NiAgIn (Imma) by HSE06 → calculated band gap Eg 0.0 eV
Sc2NiTl (P4/mmm) by AM05 → calculated band gap Eg 0.0 eV
cubic BaSnO₃ (Pm3̄m) by r2SCAN → calculated band gap Eg 1.6 eV; vs experimental value: band gap = 2.95 eV (cubic perovskite, single crystal, optical transmission)
RuRh2 (I4/mmm) by rSCAN → calculated band gap Eg 0.0 eV
InGa6P7 (I-4m2) by BEEF-vdW → calculated band gap Eg 1.3 eV
Al₄NP₂Bi (Pmm2) by sX-LDA → calculated band gap Eg 0.0 eV
ecandrewsite (ZnTiO₃), +2.25% strain along [0001], no Poisson relaxation by HSE06 → calculated band gap Eg 4.7 eV; vs experimental value: unstrained ZnTiO3 (R-3): band gap = 3.1 eV
K₄CaSnSe₂Te₂ (Pm) by r2SCAN → calculated band gap Eg 1.4 eV
TiMoN₂ (Pnnm) by HSE06 → calculated band gap Eg 0.0 eV
Ca₂LaTaO₆ (R3̄) by mTASK → calculated band gap Eg 5.5 eV
Nb₅Pd (Cmmm) by r2SCAN+D3(BJ) → calculated band gap Eg 0.0 eV
Sr₂LuPO₆ (Fm3̄m), input structure in space group C2/m by DD-RSH-CAM → calculated band gap Eg 8.3 eV
Ca4Zn (I4/mmm) by PBEsol → calculated band gap Eg 0.0 eV
VCoGe (P6₃/mmc), biaxially strained by -0.8% in the (0001) plane by HSE06 → calculated band gap Eg 0.0 eV
YSc2InN4 (P4mm), +0.75% biaxial strain in the (001) plane by PBE0 → calculated band gap Eg 2.2 eV
KRuSe₂ (R3m) by r2SCAN → calculated band gap Eg 0.0 eV
AgTlI₂ (I4/mcm) by MS2 → calculated band gap Eg 1.7 eV
Ca2NiPtGa (Imm2), at 6 GPa by HSE06 → calculated band gap Eg 0.0 eV
WMoSi₄ (P4/nmm) by HSE06 → calculated band gap Eg 0.0 eV
Ba₂Nb₂O₇ (C2/m), +1.5% uniaxial deformation along [010] by DD-RSH-CAM → calculated band gap Eg 7.7 eV
MgCdTeS (Pm), +3.6% shear strain between [001] and [010] by MGGAC → calculated band gap Eg 2.1 eV
HfZr2O6 (Cm) by r2SCAN → calculated band gap Eg 4.5 eV
Ga₂Sb₂TeS₃Se₂ (P1) by rev-vdW-DF2 → calculated band gap Eg 1.2 eV
CdZn3Se4 (Amm2) by HISS → calculated band gap Eg 2.5 eV; vs experimental value: CdZn3Se4 (alloy, F-43m): band gap = 2.46 eV (film, 15 K, photoluminescence)
Sn₄Ge (I4/m) by LDA → calculated band gap Eg 0.0 eV
AgLa₂C₃O₉F (P6̄m2) by HSE06 → calculated band gap Eg 4.9 eV
NbO (Pm3̄m) by HSE06 → calculated band gap Eg 0.0 eV; vs experimental value: band gap = 0 eV (a metal, no gap)
Na₃VO₄ (I4̄2m) by r2SCANh → calculated band gap Eg 5.2 eV
Ti₂Al₃ (P4/m) by HSE06 → calculated band gap Eg 0.0 eV
AgAlSSe (I212121) by DD-r2SCANH → calculated band gap Eg 3.2 eV
BeMg₃Te₄ (P4̄3m) by HSE12s → calculated band gap Eg 3.2 eV
BeMg₃SeTe₃ (P3m1) by HSE06 → calculated band gap Eg 2.7 eV